Task: estimate the DFT (r2SCAN) result for TiC in P63/mmc.
Answer: volume 10.8 Å³/atom
In the lab, TiC (Fm-3m) shows a volume of 10.13 Å³/atom (diffraction).

Q: What does PET-MAD-S 1.6 (machine-learned potential) give for Ga7As3Sb4 in R3 (remark: without LO-TO splitting)?
A: The highest zone-center phonon is 249 cm-1.

Q: What does optB88-vdW give for WMo3VC5 in Amm2?
A: The density of states within about 0.2 eV of the Fermi level is 0.398 states/eV per atom.

Task: estimate the DFT (r2SCAN) result for TaRu in Cmcm.
Answer: density 14.55 g/cm³, mean distance to the nearest neighbour 2.521 Å, lattice constant a 3.035 Å, lattice constant b 9.758 Å, lattice constant c 4.346 Å and mean distance from the Ru site to its 11 nearest neighbours 2.790 Å
Experimentally, TaRu (L1_0, P4/mmm) has a density of 14.83 g/cm³.